Calculated properties

[HSE06 hybrid DFT] AgSbTe (Pnma, #62): computed direct gap E_g^dir = 0.15 eV, computed energy gap including spin-orbit interaction = 0.00 eV
[r2SCAN meta-GGA] BaO3 (Aea2, #41): ρ_calc = 4.59 g/cm^3, energy relative to competing phases = 103 meV atom⁻¹, E_coh = 4.11 eV per atom
[r2SCAN+rVV10] PbTeO3 (P21/m): computed bandgap energy = 2.5 eV
[HSEsol] RuGa15Bi8P8 (P1): net magnetic moment μ = 0.0 μB per atom
[DFT-LDA] Ti2Mo2C3 (C2/m): atomic volume = 11 Å³ per atom
[r2SCAN meta-GGA] GaGeO3 (P-31m, #162): self-trapped hole (STH) level above E_v = 1.07 eV, E_ST(h⁺) = 0.25 eV, STH level depth on oxygen = 0.00 eV
[r2SCAN+rVV10] In2GeI8 (C2/m, #12): formation enthalpy = -0.5 eV per atom
[r2SCAN meta-GGA] SrAl12 (I4/mmm), (321) surface: E_surf = 0.9 J m-2
[r2SCAN meta-GGA] ScAg2Al (Fm-3m): ρ_calc = 6.77 g/cm^3, energy relative to competing phases = -11 meV atom⁻¹, E_coh = 3.67 eV per atom, D(E_F) = 0.37 per eV per atom
[r2SCAN meta-GGA] LaTaO4 (lanthanum tantalate) (Pbcm, #57): atomic volume = 14 Å³ per atom [experiment: LaTaO4 (Cmc21): volume 13.72 Å³/atom (diffraction)]
[r2SCAN meta-GGA] Y2IrAl8 (P4/mmm, #123), neutral vacant Y site, Y-rich limit: defect formation enthalpy ΔH_f = 2.9 eV
[r2SCAN meta-GGA] Ta2Ni3S8 (Pbam, #55): net magnetic moment μ = 0.0 μB per atom